First-principles data

With GGA-PBEsol, we obtain for TlCu2Se2 [#139] a formation energy per atom of -0.24 eV atom⁻¹. Experimentally, TlCu2Se2 (I4/mmm) has a formation enthalpy of -118.6 kJ/mol (298 K, EMF of cells with a Cu+ solid electrolyte).
Calculations on Ge3Si [P21/m] (+2% biaxial strain in the (001) plane, other dimensions held) with GFN1-xTB (tight binding) yield an E(ε) − E(0) of 9.544 meV atom⁻¹ and a half-trace of the in-plane stress tensor (compression negative) of 3.040 GPa.
With r²SCAN, we obtain for ordered Ge0.125Si0.875 [#8] (-0.8% equibiaxial strain in (010)) an atomic volume of 20.2 Å^3/atom.
Calculations on Pd2CuGa [P4/mmm] (-0.8% biaxial strain in the (001) plane) with PBEsol+SOC yield a DOS near EF (about ±0.2 eV) of 0.189 states/eV per atom and an avg. Fermi velocity vF of 5.962 10⁵ m/s.
Calculations on Ba2PbTiO6 [Fm-3m] (+3% biaxial strain in the (001) plane) with GGA-PBEsol yield a me* of 0.35 m_e.
With r²SCAN, we obtain for RuNbTi2N4 [#187] a density of 7.092 g/cm3, an average nearest-neighbor distance of 2.124 Å, a length of lattice vector a of 2.924 Å, a c of 10.93 Å and a Nb-site bond length averaged over the 6 nearest neighbours of 2.200 Å.
With GGA-PBEsol, we obtain for KNiO6I [P312] an atomic volume of 14.4 Å^3/atom.
Calculations on ordered MgS0.8Te0.2 [#82] with HSEsol yield a calculated Eg^dir of 3.750 eV and a median photon energy of the optical transitions of 7.201 eV.